When the (100) facet of CsSbF4 (cesium tetrafluoroantimonate) in No. 5 (3.8 Å thick film) is calculated with HSE03, the computed smallest direct gap is 5.638 eV. When K3OBr in No. 127 is calculated with HSE06, the computed smallest direct gap is 2.139 eV. When PdPS in Pbcn is calculated with SCAN+rVV10, the computed smallest direct gap is 1.478 eV. As measured, it has a band gap of 1.4 eV (single crystal, 300 to 450 K, thermal gap, twice the activation energy, resistivity vs temperature). When the (11-20) facet of InAl2BAs4 in No. 160 (7.9 Å thick film) is calculated with HSE12, the computed smallest direct gap is 1.969 eV. When the (11-20) facet of potassium bismuth telluride (KBiTe2) in No. 166 (6.8 Å thick film) is calculated with HSE12, the computed smallest direct gap is 1.327 eV. When Cd5S2Se3 in R3m is calculated with HSE06, the computed smallest direct gap is 1.524 eV. We ran sX-LDA on francium gold selenide (FrAuSe) in No. 63 and found that its computed smallest direct gap is 2.176 eV. When zinc molybdenum nitride (ZnMoN2) in No. 194 is calculated with HSE06, the computed smallest direct gap is 2.383 eV. We ran HISS+SOC on a two-dimensional structure of indium lead fluoride (In2PbF4) in No. 139 (1L) and found that its computed smallest direct gap is 3.557 eV. When lanthanum chromium oxide (La2CrO6) in No. 15 is calculated with GW (G0W0 from PBEsol), the computed smallest direct gap is 4.433 eV. Measurements on it find a band gap of 2.39 eV (powder, diffuse reflectance absorption edge). We ran LDA on the (110) facet of Na5Cl4Br in No. 12 (7.6 Å thick film) and found that its computed smallest direct gap is 4.099 eV. We ran HISS on the (11-20) facet of InAlAsSb in No. 160 (6.5 Å thick film) and found that its computed smallest direct gap is 1.074 eV. When the (100) surface of CsCuS in Cmcm (7.9 Å film) is calculated with PBEsol, the computed smallest direct gap is 0.295 eV. When SnCl2 (tin dichloride) in No. 12 is calculated with rVV10, the computed smallest direct gap is 2.326 eV. Experiment gives SnCl2 (Pnma) a band gap of 3.9 eV (300 K, diffuse reflectance). When the (001) facet of perovskite YbCoO3 (10.0 Å thick film) is calculated with PBEsol (remark: doubtful: the gap is so narrow that the bands may be crossed or inverted; 4f levels left out), the computed smallest direct gap is 0.203 eV. When the (010) surface of Cs2SrSn2Se4 in C2/m (8.5 Å film) is calculated with PBEsol+D3 (remark: doubtful: the cells may differ in a second way, such as a distortion that only some of them made, so their differences needn't come from the stated change), the computed smallest direct gap is 1.246 eV. When the (100) facet of beryllium cadmium telluride (Be4CdTe5) in No. 119 (4.1 Å thick film) is calculated with HISS+SOC, the computed smallest direct gap is 3.104 eV. When the (10-10) facet of Pb5SnS4Se2 in No. 164 (7.3 Å thick film) is calculated with HSE06, the computed smallest direct gap is 1.488 eV. When the (110) facet of indium aluminum sulfide (InAlS2) in No. 12 (15.2 Å thick film) is calculated with HSE06, the computed smallest direct gap is 1.047 eV. We ran GAM on the (100) facet of CdHg4STe4 in No. 44 (6.8 Å thick film) and found that its computed smallest direct gap is 0.954 eV. We ran WC on the (10-10) facet of intermetallic NaSrBi in No. 189 (14.4 Å thick film) and found that its computed smallest direct gap is 0.419 eV. When the (11-20) facet of ZnInAsSe in No. 160 (16.7 Å thick film) is calculated with PBEsol, the computed smallest direct gap is 0.789 eV. When the (010) facet of beryllium zinc sulfide (BeZn2S3) in No. 44 (5.5 Å thick film) is calculated with PBEsol, the computed smallest direct gap is 2.767 eV. When the (010) facet of sodium lithium zinc selenide (NaLiZnSe2) in No. 12 (6.1 Å thick film) is calculated with AM05, the computed smallest direct gap is 1.379 eV.